Simulation summary

GGA-PBEsol run on Ni4Ga4SiGe (space group C2/m) finished: density of states within about 0.4 eV of the Fermi energy = 0.297 states/eV per atom, Voigt–Reuss–Hill shear modulus = 70.94 GPa, Young's modulus E in the Hill approximation = 182.4 GPa, Γ-point frequency of the computational cell's topmost phonon branch = 362.0 cm^-1, mixing enthalpy with respect to P-3m1 Ni2Ga2Ge and P-3m1 Ni2Ga2Si = 1.420 meV per atom, isotropic Poisson ratio (VRH) = 0.286
GGA-PBEsol run on BaSr2CaTa2O9 (space group P-3m1) finished: ΔH_f = -3.1 eV per atom
MVS run on Nb2MoRh (space group Fm-3m) finished: density of states within about 0.2 eV of the Fermi energy = 1.060 states/eV per atom, Fermi-surface average of v_F = 3.535 10⁵ m/s
GGA-PBEsol run on beta-germanium nitride (space group P63/m), -3% biaxial strain in the (10-10) plane, other dimensions held finished: lowest zone-center optical phonon frequency (negative if imaginary) = 76.41 cm^-1, orientationally averaged electronic relative permittivity ε_r,∞ = 4.962, zero-frequency electronic refractive index (directional average) = 2.228; vs experimental value: unstrained Ge3N4 (Fd-3m): refractive index 2.4 (Brillouin scattering combined with laser ultrasonics)
GGA-PBEsol run on Mg2NiPd (space group Fm-3m) finished: average volume per atom = 15 A^3/atom
GGA-PBEsol run on RbCuS (space group I4/mmm) finished: ΔH_f = -0.7 eV per atom
AM05 run on Rb2ZnSe2 (space group Ibam) finished: theoretical E_g = 2.1 eV
GGA-PBEsol run on Ga2GeTe (space group I-42d) finished: Voigt–Reuss–Hill shear modulus = 30.21 GPa, Young's modulus E in the Hill approximation = 75.81 GPa, single-crystal elastic constant C11 = 79.06 GPa, single-crystal elastic constant C12 = 38.28 GPa, single-crystal elastic constant C13 = 36.94 GPa, single-crystal elastic constant C33 = 81.40 GPa
r²SCAN run on LiTiCu4 (space group F-43m) finished: density of states within about 0.2 eV of the Fermi energy = 0.715 states/eV per atom
PET-OMat-S+D3(BJ) (machine-learned potential) run on AgCaCoH6 (space group F-43m) (remark: without LO-TO splitting) finished: ω_max(Γ) = 1836 cm^-1
GGA-PBEsol run on RbAu (rubidium auride) (space group Fm-3m) finished: average volume per atom = 41 A^3/atom; vs experimental value: RbAu (Pm-3m): volume 34.41 Å³/atom (293 K, diffraction)
GGA-PBEsol run on ordered VW0.5Mo0.5 (space group Fm-3m), at 6 GPa (remark: without LO-TO splitting) finished: ω_max(Γ) = 306 cm^-1
rev-vdW-DF2 run on Ti3WC3N (space group R3m) (remark: doubtful: it includes the strain energy of another functional's geometry) finished: ΔH_f = -1.0 eV per atom
r²SCAN run on SrLaAsS (space group R3m) finished: low-frequency dielectric constant = 20
PET-MAD-S 1.6 (machine-learned potential) run on Mo3Ge4Si2 (space group C222) finished: ΔH_f = -0.2 eV per atom
SOGGA run on CsSnH2Br (space group Cm) finished: hole effective mass m_h* harmonically averaged over directions = 0.643 m_e
HISS+SOC run on BaPtP2 (space group P2/m) finished: theoretical E_g = 0.0 eV
r²SCAN run on NbTi2Mo5 (space group I4/mmm), on the lattice of NbW2Mo5 finished: density of states within about 0.2 eV of the Fermi energy = 1.058 states/eV per atom
r²SCAN run on Na2GeBr2Cl2 (space group Cmmm) finished: lowest zone-center optical phonon frequency (negative if imaginary) = -34.27 cm^-1, orientationally averaged electronic relative permittivity ε_r,∞ = 3.467, zero-frequency electronic refractive index (directional average) = 1.862
HSE run on ZnTe (zinc telluride) (space group P6422), +0.75% uniaxial strain along [0001] finished: lowest zone-center optical phonon frequency (negative if imaginary) = 50.88 cm^-1
HSE run on CaCu2SiSe4 (space group I-42m), on the lattice of CaCu2SiS4 finished: theoretical smallest direct gap = 2.488 eV
TM run on NbRu2In (space group Fm-3m) finished: ΔH_f = -0.3 eV per atom
r2SCAN+D3(BJ) run on InGaSSe (space group P3m1), -1.5% biaxial strain in the (0001) plane finished: average volume per atom = 25 A^3/atom
optB88-vdW run on Sr2TeI2 (space group R-3m) finished: electron effective mass = 0.62 m_e
DFT-LDA run on SbS2 (space group C2/m) finished: theoretical E_g = 0.6 eV
HSE run on Co2Al2Si (space group P-3m1) finished: density of states within about 0.2 eV of the Fermi energy = 0.426 states/eV per atom, Voigt–Reuss–Hill shear modulus = 101.7 GPa, Young's modulus E in the Hill approximation = 256.9 GPa, single-crystal elastic constant C11 = 311.5 GPa, single-crystal elastic constant C12 = 147.3 GPa, single-crystal elastic constant C13 = 96.67 GPa
DFT-LDA run on ZrSe (space group P4/nmm) finished: density of states within about 0.4 eV of the Fermi energy = 0.634 states/eV per atom
EAM (force field) run on AgAl5 (space group C2/m) finished: Voigt–Reuss–Hill shear modulus = 26.40 GPa, Young's modulus E in the Hill approximation = 72.23 GPa, isotropic Poisson ratio (VRH) = 0.368, longitudinal acoustic velocity (polycrystalline average) = 5.602 km/s, polycrystalline transverse sound velocity = 2.559 km/s, θ_D from the mean sound velocity = 336.2 K
PET-OMat-S (machine-learned potential) run on Mo3Ni2 (space group C2/m), on the lattice of Fe3Ni2 finished: lowest zone-center optical phonon frequency (negative if imaginary) = 131.2 cm^-1
GGA-PBEsol run on Ba3SrHf2SeS7 (space group P1) finished: polycrystalline transverse sound velocity = 1.563 km/s, θ_D from the mean sound velocity = 168.8 K
r²SCAN run on CaMgSeS (space group Amm2) finished: theoretical E_g = 3.2 eV
r²SCAN run on BaAu2Ga (space group R-3m), on the lattice of BaCu2Ga finished: room-temperature resistivity = 16 μΩ cm